{"compound": "wurtzite zinc monoxide", "space_group": "P6₃mc, hexagonal", "system": "biaxially strained by +1.2% in the (101̄0) plane", "method": "hybrid DFT (HSE06)", "unit cell dimension c [Å]": 5.299, "ρ_calc [g/cm³]": 5.551, "mean nearest-neighbor separation [Å]": 1.988, "shortest center-to-vertex distance in the O coordination polyhedron [Å]": 1.988, "longest center-to-vertex distance in the O coordination polyhedron [Å]": 2.000, "lattice strain Δd/d0 of the (101̄0) planes [%]": -1.257, "observed": "unstrained ZnO (hexagonal (6mm), P63mc): density 5.68 g/cm³ (single crystal); unstrained ZnO (wurtzite, P63mc): a = 3.25, c = 5.207 Å (synchrotron powder XRD)"}
{"compound": "ZrTaRu2", "space_group": "P4/mmm", "system": "+1.2% uniaxial strain along [100]", "method": "DFT (r2SCAN)", "unit cell dimension c [Å]": 6.601, "ρ_calc [g/cm³]": 11.88, "mean nearest-neighbor separation [Å]": 2.755, "shortest center-to-vertex distance in the Ru coordination polyhedron [Å]": 2.725, "longest center-to-vertex distance in the Ru coordination polyhedron [Å]": 3.500, "average transverse strain [%]": -0.413}
{"compound": "PdNi₃GeSi₃", "space_group": "R3, rhombohedral", "system": "uniaxial strain ε = -2% along [112̄0]", "method": "DFT (r2SCAN)", "unit cell dimension c [Å]": 8.243, "ρ_calc [g/cm³]": 7.412, "mean nearest-neighbor separation [Å]": 2.376, "shortest center-to-vertex distance in the Pd coordination polyhedron [Å]": 2.456, "longest center-to-vertex distance in the Pd coordination polyhedron [Å]": 2.932, "average transverse strain [%]": 0.843}
{"compound": "Zn7Cu", "space_group": "Fmmm", "method": "DFT (r2SCAN)", "remark": "doubtful: two programs disagree under PBEsol", "unit cell dimension c [Å]": 11.32}
{"compound": "BaAg₂Ge₂", "space_group": "I4/mmm, tetragonal", "system": "uniaxial strain ε = +2.4% along [100]", "method": "DFT (r2SCAN)", "unit cell dimension c [Å]": 10.60, "ρ_calc [g/cm³]": 7.125, "mean nearest-neighbor separation [Å]": 2.785, "shortest center-to-vertex distance in the Ge coordination polyhedron [Å]": 2.501, "longest center-to-vertex distance in the Ge coordination polyhedron [Å]": 2.754, "average transverse strain [%]": -0.590, "observed": "unstrained BaAg2Ge2 (I4/mmm): a = 4.58, c = 10.69 Å (diffraction)"}
{"compound": "zircon-type gadolinium orthovanadate", "system": "biaxially strained by -0.75% in the (100) plane", "method": "DFT-PBEsol", "unit cell dimension c [Å]": 6.252, "ρ_calc [g/cm³]": 5.613, "mean nearest-neighbor separation [Å]": 1.808, "shortest center-to-vertex distance in the Gd coordination polyhedron [Å]": 2.306, "longest center-to-vertex distance in the Gd coordination polyhedron [Å]": 2.436, "lattice strain Δd/d0 of the (100) planes [%]": 0.420, "observed": "unstrained GdVO4 (zircon type, I41/amd): a = 7.211, c = 6.35 Å (X-ray diffraction); unstrained GdVO4 (zircon, I41/amd): density 5.48 g/cm³ (single crystal)"}
{"compound": "In₅CN₄", "space_group": "I4/m, tetragonal", "system": "biaxially strained by +1.5% in the (110) plane", "method": "DFT (r2SCAN)", "unit cell dimension c [Å]": 4.756, "ρ_calc [g/cm³]": 8.114, "mean nearest-neighbor separation [Å]": 2.312, "shortest center-to-vertex distance in the C coordination polyhedron [Å]": 2.334, "longest center-to-vertex distance in the C coordination polyhedron [Å]": 2.378, "lattice strain Δd/d0 of the (110) planes [%]": -1.168}
{"compound": "InGa₂N₂Sb", "space_group": "P3m1, trigonal", "method": "r²SCAN+rVV10", "remark": "doubtful: two programs disagree under rev-vdW-DF2", "unit cell dimension c [Å]": 11.73}
{"compound": "HgGeSe", "space_group": "P3m1, trigonal", "method": "r²SCAN+rVV10", "remark": "doubtful: two programs disagree under rev-vdW-DF2", "unit cell dimension c [Å]": 5.686}
{"compound": "PtAlIn", "space_group": "P4/nmm", "system": "+0.75% uniaxial strain along [100]", "method": "DFT (r2SCAN)", "unit cell dimension c [Å]": 6.240, "ρ_calc [g/cm³]": 9.574, "mean nearest-neighbor separation [Å]": 2.627, "shortest center-to-vertex distance in the Al coordination polyhedron [Å]": 2.542, "longest center-to-vertex distance in the Al coordination polyhedron [Å]": 2.552, "average transverse strain [%]": -0.268}
{"compound": "CdPb₄S₅", "space_group": "I4/mmm, tetragonal", "system": "uniaxial strain ε = -1% along [100]", "method": "hybrid DFT (HSE06)", "unit cell dimension c [Å]": 29.37, "ρ_calc [g/cm³]": 7.142, "mean nearest-neighbor separation [Å]": 2.728, "shortest center-to-vertex distance in the S coordination polyhedron [Å]": 2.601, "longest center-to-vertex distance in the S coordination polyhedron [Å]": 3.294, "average transverse strain [%]": 0.290}
{"compound": "La₂HfRh₄Ge₃", "space_group": "P4̄m2, tetragonal", "system": "biaxially strained by -2% in the (100) plane", "method": "DFT (r2SCAN)", "unit cell dimension c [Å]": 10.65, "ρ_calc [g/cm³]": 9.565, "mean nearest-neighbor separation [Å]": 2.637, "shortest center-to-vertex distance in the Hf coordination polyhedron [Å]": 2.580, "longest center-to-vertex distance in the Hf coordination polyhedron [Å]": 2.628, "lattice strain Δd/d0 of the (100) planes [%]": 2.310}
{"compound": "TiMnRh₂", "space_group": "P4/mmm, tetragonal", "method": "DFT-PBEsol", "remark": "not the ground state; doubtful", "unit cell dimension c [Å]": 3.337}
{"compound": "Mg₃Nb₆O₁₁", "space_group": "P3̄m1, trigonal", "system": "biaxially strained by +1.5% in the (101̄0) plane", "method": "hybrid DFT (HSE06)", "unit cell dimension c [Å]": 7.552, "ρ_calc [g/cm³]": 5.622, "mean nearest-neighbor separation [Å]": 2.050, "shortest center-to-vertex distance in the Mg coordination polyhedron [Å]": 2.000, "longest center-to-vertex distance in the Mg coordination polyhedron [Å]": 2.106, "lattice strain Δd/d0 of the (101̄0) planes [%]": -1.082, "observed": "unstrained Mg3Nb6O11 (P-3m1): a = 6.042, c = 7.468 Å (diffraction)"}
{"compound": "Cu₂CdSnTe₄", "space_group": "I4̄2m, tetragonal", "system": "uniaxial strain ε = -1.5% along [100]", "method": "DFT (r2SCAN)", "unit cell dimension c [Å]": 12.45, "ρ_calc [g/cm³]": 5.980, "mean nearest-neighbor separation [Å]": 2.641, "shortest center-to-vertex distance in the Te coordination polyhedron [Å]": 2.582, "longest center-to-vertex distance in the Te coordination polyhedron [Å]": 2.837, "average transverse strain [%]": 0.572, "observed": "unstrained Cu2CdSnTe4 (I-42m): a = 6.198, c = 12.256 Å (powder); unstrained Cu2CdSnTe4 (stannite, I-42m): density 6.127 g/cm³ (300 K, X-ray)"}
{"compound": "La2NiAl4Ge2", "space_group": "I4/mmm", "system": "-1.2% biaxial strain in the (100) plane", "method": "DFT (r2SCAN)", "unit cell dimension c [Å]": 19.73, "ρ_calc [g/cm³]": 5.501, "mean nearest-neighbor separation [Å]": 2.665, "shortest center-to-vertex distance in the La coordination polyhedron [Å]": 3.064, "longest center-to-vertex distance in the La coordination polyhedron [Å]": 3.191, "lattice strain Δd/d0 of the (100) planes [%]": 0.726}
{"compound": "CsRbPtH4", "space_group": "I-4m2", "system": "+1% uniaxial strain along [100]", "method": "hybrid DFT (HSE06)", "unit cell dimension c [Å]": 8.427, "ρ_calc [g/cm³]": 4.256, "mean nearest-neighbor separation [Å]": 2.061, "shortest center-to-vertex distance in the Cs coordination polyhedron [Å]": 3.091, "longest center-to-vertex distance in the Cs coordination polyhedron [Å]": 3.097, "average transverse strain [%]": -0.322}
{"compound": "Sc5Cu4Al", "space_group": "P4/mmm", "system": "+3% uniaxial strain along [100]", "method": "DFT (r2SCAN)", "unit cell dimension c [Å]": 16.44, "ρ_calc [g/cm³]": 4.774, "mean nearest-neighbor separation [Å]": 2.815, "shortest center-to-vertex distance in the Cu coordination polyhedron [Å]": 2.784, "longest center-to-vertex distance in the Cu coordination polyhedron [Å]": 2.840, "average transverse strain [%]": -1.066}
{"compound": "Mn₅Fe₂Co₃", "space_group": "P4/mmm, tetragonal", "system": "biaxially strained by -1% in the (100) plane", "method": "DFT-PBEsol", "unit cell dimension c [Å]": 13.86, "ρ_calc [g/cm³]": 8.640, "mean nearest-neighbor separation [Å]": 2.408, "shortest center-to-vertex distance in the Fe coordination polyhedron [Å]": 2.399, "longest center-to-vertex distance in the Fe coordination polyhedron [Å]": 2.404, "lattice strain Δd/d0 of the (100) planes [%]": 1.253}
{"compound": "TiPt₂Al₅", "space_group": "I4/mmm, tetragonal", "system": "uniaxial strain ε = -1.2% along [100]", "method": "DFT (r2SCAN)", "unit cell dimension c [Å]": 14.93, "ρ_calc [g/cm³]": 7.908, "mean nearest-neighbor separation [Å]": 2.596, "shortest center-to-vertex distance in the Pt coordination polyhedron [Å]": 2.518, "longest center-to-vertex distance in the Pt coordination polyhedron [Å]": 2.871, "average transverse strain [%]": 0.312}
{"compound": "chalcopyrite AgAlS2", "space_group": "I-42d", "system": "+2% biaxial strain in the (100) plane", "method": "hybrid DFT (HSE06)", "unit cell dimension c [Å]": 10.59, "ρ_calc [g/cm³]": 3.817, "mean nearest-neighbor separation [Å]": 2.346, "shortest center-to-vertex distance in the S coordination polyhedron [Å]": 2.265, "longest center-to-vertex distance in the S coordination polyhedron [Å]": 2.591, "lattice strain Δd/d0 of the (100) planes [%]": -2.572, "observed": "unstrained AgAlS2 (chalcopyrite, I-42d): a = 5.707, c = 10.28 Å (298 K), density 3.94 g/cm³"}
{"compound": "ScZr₂Rh₄Zn", "space_group": "R3̄m, rhombohedral", "system": "biaxially strained by +3% in the (112̄0) plane", "method": "DFT (r2SCAN)", "unit cell dimension c [Å]": 22.85, "ρ_calc [g/cm³]": 8.771, "mean nearest-neighbor separation [Å]": 2.710, "shortest center-to-vertex distance in the Zn coordination polyhedron [Å]": 2.726, "longest center-to-vertex distance in the Zn coordination polyhedron [Å]": 3.232, "lattice strain Δd/d0 of the (112̄0) planes [%]": -3.657}
{"compound": "Co₃CuAl₄", "space_group": "P4/mmm, tetragonal", "system": "uniaxial strain ε = +2.4% along [100]", "method": "DFT (r2SCAN)", "unit cell dimension c [Å]": 11.57, "ρ_calc [g/cm³]": 6.159, "mean nearest-neighbor separation [Å]": 2.466, "shortest center-to-vertex distance in the Cu coordination polyhedron [Å]": 2.553, "longest center-to-vertex distance in the Cu coordination polyhedron [Å]": 2.963, "average transverse strain [%]": -0.724}
{"compound": "C₂H₆Cd", "space_group": "P2₁/c, monoclinic", "method": "HSE06+D3", "remark": "doubtful: two programs disagree under rVV10", "unit cell dimension c [Å]": 7.921}
{"compound": "theta-Al₂Cu", "system": "uniaxial strain ε = -1.5% along [100]", "method": "DFT (r2SCAN)", "unit cell dimension c [Å]": 4.832, "ρ_calc [g/cm³]": 4.546, "mean nearest-neighbor separation [Å]": 2.501, "shortest center-to-vertex distance in the Cu coordination polyhedron [Å]": 2.416, "longest center-to-vertex distance in the Cu coordination polyhedron [Å]": 2.548, "average transverse strain [%]": 0.435, "observed": "unstrained Al2Cu (theta, tetragonal, I4/mcm): a = 6.067, c = 4.877 Å (diffraction); unstrained Al2Cu (θ, I4/mcm): density 4.36 g/cm³"}
{"compound": "rhombohedral potassium metaniobate", "system": "biaxially strained by -2% in the (101̄0) plane", "method": "DFT-PBEsol", "unit cell dimension c [Å]": 6.805, "ρ_calc [g/cm³]": 4.758, "mean nearest-neighbor separation [Å]": 2.069, "shortest center-to-vertex distance in the O coordination polyhedron [Å]": 1.864, "longest center-to-vertex distance in the O coordination polyhedron [Å]": 2.191, "lattice strain Δd/d0 of the (101̄0) planes [%]": 1.998, "observed": "unstrained KNbO3 (Amm2): density 4.64 g/cm³ (298 K)"}
{"compound": "InTlF₆", "space_group": "R3̄, rhombohedral", "method": "DFT (r2SCAN)", "remark": "doubtful", "unit cell dimension c [Å]": 15.14}
{"compound": "Nb₄GaC₂", "space_group": "R3̄m, rhombohedral", "system": "uniaxial strain ε = +2% along [112̄0]", "method": "DFT (r2SCAN)", "unit cell dimension c [Å]": 35.15, "ρ_calc [g/cm³]": 7.622, "mean nearest-neighbor separation [Å]": 2.270, "shortest center-to-vertex distance in the Ga coordination polyhedron [Å]": 2.837, "longest center-to-vertex distance in the Ga coordination polyhedron [Å]": 3.201, "average transverse strain [%]": -0.561}
{"compound": "CaC4O4", "space_group": "I41/amd", "system": "-0.8% uniaxial strain along [100]", "method": "hybrid DFT (HSE06)", "unit cell dimension c [Å]": 10.26, "ρ_calc [g/cm³]": 2.062, "mean nearest-neighbor separation [Å]": 1.363, "shortest center-to-vertex distance in the C coordination polyhedron [Å]": 1.203, "longest center-to-vertex distance in the C coordination polyhedron [Å]": 1.254, "average transverse strain [%]": 0.122, "observed": "unstrained CaC4O4 (SrADC type, tetragonal, I41/amd): a = 6.878, c = 10.201 Å (300 K, X-ray diffraction)"}
{"compound": "Ba3CaTa4Ir4", "space_group": "I4mm", "system": "+1.6% uniaxial strain along [100]", "method": "DFT (r2SCAN)", "unit cell dimension c [Å]": 15.47, "ρ_calc [g/cm³]": 10.05, "mean nearest-neighbor separation [Å]": 2.883, "shortest center-to-vertex distance in the Ta coordination polyhedron [Å]": 2.567, "longest center-to-vertex distance in the Ta coordination polyhedron [Å]": 2.592, "average transverse strain [%]": -0.775}
{"compound": "CoAg₄Cu₃", "space_group": "P3m1, trigonal", "system": "biaxially strained by -1.5% in the (101̄0) plane", "method": "DFT (r2SCAN)", "unit cell dimension c [Å]": 17.51, "ρ_calc [g/cm³]": 9.839, "mean nearest-neighbor separation [Å]": 2.637, "shortest center-to-vertex distance in the Co coordination polyhedron [Å]": 2.708, "longest center-to-vertex distance in the Co coordination polyhedron [Å]": 2.776, "lattice strain Δd/d0 of the (101̄0) planes [%]": 1.773}
{"compound": "C₂H₉N₁₁O₈", "space_group": "C2/c, monoclinic", "system": "at 1 gigapascals", "method": "r²SCAN+D3(BJ)", "remark": "doubtful: two programs disagree under rVV10", "unit cell dimension c [Å]": 12.34, "observed": "C2H9N11O8 (C2/c): a = 11.682, b = 8.145, c = 13.002 Å (single crystal, 85 K, single-crystal X-ray diffraction, on the paper's own axes)"}